First-principles data

| formula | symmetry | case | functional | result | measured |
|---|---|---|---|---|---|
| Ge$_{2}$SbScTe$_{5}$ | P3m1, no. 156 | uniaxial strain ∥ [11$\bar{2}$0]: +1.2% | rev-vdW-DF2 | cell length a 4.218 angstrom; c-axis lattice parameter 17.00 angstrom; crystal density 5.979 g cm⁻³; average nearest-neighbor distance ⟨d$_{NN}$⟩ 2.924 angstrom; distance from tellurium to the closest atom in its first coordination shell 2.886 angstrom; maximum first-shell Te–neighbour separation r$_{max}$ 3.269 angstrom | - |
| ordered Sn$_{0.25}$Ge$_{0.75}$Se | C2/m, no. 12 | -0.5% isotropic strain within the (001) plane | DFT-r2SCAN | cell length a 13.33 angstrom; b-axis lattice constant 4.015 angstrom; c-axis lattice parameter 7.107 angstrom; crystal density 5.796 g cm⁻³; average nearest-neighbor distance ⟨d$_{NN}$⟩ 2.749 angstrom; distance from tin to the closest atom in its first coordination shell 2.942 angstrom | - |
| Si2CGe | Pmn21 | - | DFT-PBEsol | cell length a 3.381 angstrom; b-axis lattice constant 7.146 angstrom; c-axis lattice parameter 4.867 angstrom; crystal density 3.977 g cm⁻³; average nearest-neighbor distance ⟨d$_{NN}$⟩ 2.016 angstrom; distance from silicon to the closest atom in its first coordination shell 1.908 angstrom | - |
| NV | Fm$\bar{3}$m, no. 225 | - | DFT-PBEsol | cell length a 4.073 angstrom; crystal density 6.386 g cm⁻³; average nearest-neighbor distance ⟨d$_{NN}$⟩ 2.036 angstrom; min. NN distance for V 2.036 angstrom | a = 4.139 Å (powder), density 6.08 g/cm³ (cubic, theoretical (X-ray) density) |
| Mo3WS8 | P-6m2 | - | PBE+D3(BJ) | cell length a 3.150 angstrom; c-axis lattice parameter 24.17 angstrom; crystal density 5.823 g cm⁻³; average nearest-neighbor distance ⟨d$_{NN}$⟩ 2.402 angstrom | - |
| Li$_{3}$MnO$_{3}$ | P4$_{2}$/mnm, no. 136 | - | PBE+U | cell length a 9.108 angstrom; c-axis lattice parameter 3.505 angstrom | - |
| CdCl2-type I$_{2}$Ni | - | - | rev-vdW-DF2 | cell length a 3.921 angstrom; c-axis lattice parameter 18.94 angstrom; crystal density 6.172 g cm⁻³; average nearest-neighbor distance ⟨d$_{NN}$⟩ 2.719 angstrom | a = 3.922, c = 19.808 Å (rhombohedral R-3m layered, 300 K, hexagonal setting, neutron diffraction), density 5.834 g/cm³ (CdCl2 type, 298 K) |
| Cd$_{2}$S$_{2}$SeZn | P3m1, no. 156 | +1.5% isotropic strain within the (0001) plane | DFT-PBEsol | cell length a 4.114 angstrom; c-axis lattice parameter 19.98 angstrom; crystal density 4.915 g cm⁻³; average nearest-neighbor distance ⟨d$_{NN}$⟩ 2.483 angstrom; distance from sulfur to the closest atom in its first coordination shell 2.451 angstrom; maximum first-shell S–neighbour separation r$_{max}$ 2.532 angstrom | - |
| ilmenite CdO$_{3}$Sn | R$\bar{3}$, no. 148 | pressure: 3 GPa | DFT-PBEsol | cell length a 5.452 angstrom; crystal density 7.322 g cm⁻³; average nearest-neighbor distance ⟨d$_{NN}$⟩ 2.076 angstrom; ⟨d$_{NN}$⟩ (Cd site, 6-fold coordination) 2.316 angstrom | CdO3Sn (R-3) at ambient pressure: a = 5.453, c = 14.96 Å; CdO3Sn (perovskite type, Pnma) at ambient pressure: density 7.615 g/cm³ (X-ray cell volume) |
| GaKSe$_{2}$ | I$\bar{4}$2d, no. 122 | +2.4% isotropic strain within the (001) plane | DFT-r2SCAN | cell length a 7.450 angstrom; c-axis lattice parameter 8.429 angstrom; crystal density 3.787 g cm⁻³; average nearest-neighbor distance ⟨d$_{NN}$⟩ 2.660 angstrom; distance from gallium to the closest atom in its first coordination shell 2.431 angstrom; maximum first-shell Ga–neighbour separation r$_{max}$ 2.431 angstrom | - |
| ordered WS$_{1.5}$Se$_{0.5}$ | - | sheet, +1.5% uniaxial strain along the shortest lattice vector | DFT (LDA) | cell length a 3.200 angstrom; b-axis lattice constant 5.437 angstrom; average nearest-neighbor distance ⟨d$_{NN}$⟩ 2.398 angstrom; separation of the outermost nuclei along the surface normal 3.257 angstrom; distance from sulfur to the closest atom in its first coordination shell 2.372 angstrom; maximum first-shell S–neighbour separation r$_{max}$ 2.397 angstrom | - |
| Li2TaNbSe6 | P4/m | - | DFT-PBEsol | cell length a 6.673 angstrom; c-axis lattice parameter 5.005 angstrom; crystal density 5.673 g cm⁻³; average nearest-neighbor distance ⟨d$_{NN}$⟩ 2.591 angstrom | - |
| PtSi$_{2}$Ti | Pmmm, no. 47 | - | DFT-PBEsol | cell length a 3.487 angstrom; b-axis lattice constant 3.864 angstrom; c-axis lattice parameter 4.153 angstrom; crystal density 8.877 g cm⁻³; average nearest-neighbor distance ⟨d$_{NN}$⟩ 2.602 angstrom | - |
| PtNi5 | Cmmm | no spin | DFT-PBE | cell length a 3.616 angstrom; b-axis lattice constant 10.72 angstrom; c-axis lattice parameter 3.611 angstrom; crystal density 11.59 g cm⁻³; average nearest-neighbor distance ⟨d$_{NN}$⟩ 2.501 angstrom | - |
| ordered PbZr$_{0.5}$Ti$_{0.5}$O$_{3}$ | P4/mmm, no. 123 | initial space group P4/mmm | DFT-r2SCAN | cell length a 5.705 angstrom; c-axis lattice parameter 4.076 angstrom; crystal density 8.129 g cm⁻³; average nearest-neighbor distance ⟨d$_{NN}$⟩ 2.156 angstrom; min. NN distance for Pb 2.853 angstrom | - |
| Tm$_{2}$Co$_{2}$Sn | Pbam, No. 55 | - | DFT-PBE | cell length a 6.958 angstrom; b-axis lattice constant 7.037 angstrom; c-axis lattice parameter 3.919 angstrom | - |
| LuMo$_{6}$S$_{8}$ | R$\bar{3}$, no. 148 | +2.4% isotropic strain within the (0001) plane | DFT (LDA) | cell length a 9.103 angstrom; c-axis lattice parameter 10.98 angstrom; crystal density 6.366 g cm⁻³; average nearest-neighbor distance ⟨d$_{NN}$⟩ 2.409 angstrom; distance from sulfur to the closest atom in its first coordination shell 2.382 angstrom; maximum first-shell S–neighbour separation r$_{max}$ 2.565 angstrom | unstrained LuMo6S8 (rhombohedral, R-3): a = 9.08, c = 11.15 Å (hexagonal axes) |
| HfWN2 | P-6m2 | -2.4% uniaxial strain along [0001] | DFT-PBE | cell length a 2.986 angstrom; c-axis lattice parameter 5.615 angstrom; crystal density 14.95 g cm⁻³; average nearest-neighbor distance ⟨d$_{NN}$⟩ 2.190 angstrom; distance from nitrogen to the closest atom in its first coordination shell 2.154 angstrom; maximum first-shell N–neighbour separation r$_{max}$ 2.584 angstrom | - |
| wurtzstannite Cu$_{2}$S$_{4}$SnZn | - | - | DFT-r2SCAN | cell length a 7.606 angstrom; b-axis lattice constant 6.613 angstrom; c-axis lattice parameter 6.305 angstrom; crystal density 4.602 g cm⁻³; average nearest-neighbor distance ⟨d$_{NN}$⟩ 2.316 angstrom; min. NN distance for Sn 2.428 angstrom | Cu2S4SnZn (I-4): density 4.404 g/cm³ (single crystal) |
| CrMn$_{3}$O$_{8}$ | C2/m, no. 12 | uniaxial strain ∥ [001]: -1.6% | DFT-PBE | cell length a 8.975 angstrom; b-axis lattice constant 5.775 angstrom; c-axis lattice parameter 4.361 angstrom; crystal density 5.066 g cm⁻³; average nearest-neighbor distance ⟨d$_{NN}$⟩ 1.892 angstrom; distance from chromium to the closest atom in its first coordination shell 1.900 angstrom | - |
| Mg$_{2}$O$_{5}$Sn$_{3}$ | I$\bar{4}$m2, no. 119 | pressure: 12 GPa | DFT-PBE | cell length a 3.165 angstrom; c-axis lattice parameter 28.54 angstrom; crystal density 5.631 g cm⁻³; average nearest-neighbor distance ⟨d$_{NN}$⟩ 2.069 angstrom; ⟨d$_{NN}$⟩ (Sn site, 4-fold coordination) 2.277 angstrom | - |
| CuGaNiPd | F$\bar{4}$3m, no. 216 | - | DFT-PBE | cell length a 5.941 angstrom; crystal density 9.453 g cm⁻³; average nearest-neighbor distance ⟨d$_{NN}$⟩ 2.572 angstrom; distance from gallium to the closest atom in its first coordination shell 2.572 angstrom; maximum first-shell Ga–neighbour separation r$_{max}$ 2.572 angstrom | - |
| ordered PbHf$_{0.5}$Ti$_{0.5}$O$_{3}$ | P4/mmm, no. 123 | initial space group P4/mmm | DFT-r2SCAN | cell length a 4.049 angstrom; c-axis lattice parameter 8.017 angstrom; crystal density 9.310 g cm⁻³; average nearest-neighbor distance ⟨d$_{NN}$⟩ 2.145 angstrom; min. NN distance for Pb 2.784 angstrom | - |
| MoPt | P$\bar{6}$m2, no. 187 | - | DFT-PBEsol | cell length a 2.779 angstrom; c-axis lattice parameter 4.482 angstrom; crystal density 16.12 g cm⁻³; average nearest-neighbor distance ⟨d$_{NN}$⟩ 2.756 angstrom; distance from platinum to the closest atom in its first coordination shell 2.756 angstrom; maximum first-shell Pt–neighbour separation r$_{max}$ 2.779 angstrom | MoPt (phase not stated): density 15.7 g/cm³ (approximate) |
| S$_{3}$SeTaW | P3m1, no. 156 | +0.5% isotropic strain within the (0001) plane | PBE+D3(BJ) | cell length a 3.276 angstrom; c-axis lattice parameter 12.16 angstrom; crystal density 7.932 g cm⁻³; average nearest-neighbor distance ⟨d$_{NN}$⟩ 2.461 angstrom; distance from selenium to the closest atom in its first coordination shell 2.544 angstrom; maximum first-shell Se–neighbour separation r$_{max}$ 2.544 angstrom | - |
| Cl$_{2}$KPPb$_{2}$ | P$\bar{6}$m2, no. 187 | pressure: 8 GPa | DFT-PBEsol | cell length a 3.842 angstrom; c-axis lattice parameter 11.22 angstrom; crystal density 6.427 g cm⁻³; average nearest-neighbor distance ⟨d$_{NN}$⟩ 2.837 angstrom; distance from chlorine to the closest atom in its first coordination shell 2.884 angstrom; maximum first-shell Cl–neighbour separation r$_{max}$ 3.039 angstrom | - |
| FeCoNi2 | Cm | +2% biaxial strain in the (001) plane | DFT (LDA) | cell length a 8.208 angstrom; b-axis lattice constant 2.463 angstrom; c-axis lattice parameter 4.200 angstrom; crystal density 9.251 g cm⁻³; average nearest-neighbor distance ⟨d$_{NN}$⟩ 2.424 angstrom; distance from iron to the closest atom in its first coordination shell 2.433 angstrom | - |
| η-AuSn$_{4}$ | Ccce, no. 68 | - | DFT-PBE | cell length a 6.608 angstrom; b-axis lattice constant 11.98 angstrom; c-axis lattice parameter 6.659 angstrom; crystal density 8.465 g cm⁻³; average nearest-neighbor distance ⟨d$_{NN}$⟩ 2.913 angstrom | a = 6.547, b = 11.757, c = 6.496 Å (X-ray diffraction, on the paper's own axes); AuSn4 (η, PtSn4 type, Aea2): density 9.2 g/cm³ |
| ordered Al$_{0.75}$In$_{0.25}$N | P$\bar{4}$3m, no. 215 | P$\bar{4}$3m site ordering | DFT-r2SCAN | cell length a 4.522 angstrom; crystal density 4.521 g cm⁻³; average nearest-neighbor distance ⟨d$_{NN}$⟩ 1.937 angstrom | - |
| HfSe$_{4}$Sn | P$\bar{3}$m1, no. 164 | +1.6% isotropic strain within the (0001) plane | PBE+D3(BJ) | cell length a 3.833 angstrom; c-axis lattice parameter 12.07 angstrom; crystal density 6.632 g cm⁻³; average nearest-neighbor distance ⟨d$_{NN}$⟩ 2.710 angstrom; distance from tin to the closest atom in its first coordination shell 2.728 angstrom; maximum first-shell Sn–neighbour separation r$_{max}$ 2.728 angstrom | - |
| Al$_{2}$CoRu | P4/mmm, no. 123 | - | DFT (LDA) | cell length a 2.893 angstrom; c-axis lattice parameter 5.753 angstrom; crystal density 7.381 g cm⁻³; average nearest-neighbor distance ⟨d$_{NN}$⟩ 2.486 angstrom | - |
| NiPtSi$_{2}$ | Pmc2$_{1}$, no. 26 | -1.5% isotropic strain within the (001) plane | DFT-PBE | cell length a 3.423 angstrom; b-axis lattice constant 5.773 angstrom; c-axis lattice parameter 5.482 angstrom; crystal density 9.502 g cm⁻³; average nearest-neighbor distance ⟨d$_{NN}$⟩ 2.323 angstrom; distance from silicon to the closest atom in its first coordination shell 2.297 angstrom | - |